Calculated properties

Calculations on Be2Th2C [R-3m] with r2SCAN yield an energy of formation of -0.10 eV/atom.
With HSE06, we obtain for alpha-lithium metaborate a computed band gap of 7.74 eV. Experimentally, it has an optical gap of 7.56 eV (vacuum-UV transmission cutoff).
Calculations on HfFeCu2S4 [P-4m2] with HSE06 yield a band gap by HSE06 of 0.00 eV.
Calculations on BiLiO2 [Iba2] with r2SCAN+rVV10 yield a computed band gap of 2.73 eV.
Calculations on AgLiH2 [P42/mcm] with r2SCAN+rVV10 yield a volume of 12.0 Å³/atom.
With r2SCAN, we obtain for Ga4W [Im-3m] a shear modulus of 72 GPa and a Young's modulus of 176 GPa.
With r2SCAN, we obtain for Sc6Be16Ge7 [P-6] a volume of 13.1 Å³/atom.
With PBE, we obtain for NbHf2Te2 [I4/mmm] a volume of 25.3 Å³/atom.
With r2SCAN, we obtain for Pt5K4Ge3 [R3] (non-spin-polarized) an energy of formation of -0.37 eV/atom.
With r2SCAN, we obtain for Ca2Au2Pb [P4/mbm] a bulk modulus of 55 GPa.
Calculations on AgKCl4 [I4/mcm] with PBE yield a volume of 31.1 Å³/atom.
With PBE, we obtain for Ni3Sc2Si [P63/mmc] a density of 5.83 g/cm³, an energy above competing phases of -29 meV/atom, a cohesive energy of 5.25 eV/atom and a states at Fermi level of 0.52 per eV per atom.
With r2SCAN, we obtain for TaVTc2 [Fm-3m] an energy of formation of -0.47 eV/atom.
With r2SCAN, we obtain for InNaCs2F6 [Fm-3m] a volume of 17.5 Å³/atom. As measured, it has a volume of 17.65 Å³/atom (diffraction).
Calculations on CdPt4Gd [F-43m] with r2SCAN (remark: the magnetic order is undecided) yield a net moment of 0.00 μB/atom.
Calculations on Ru2LuCaB4 [P21/m] with r2SCAN yield a net moment of 0.00 μB/atom.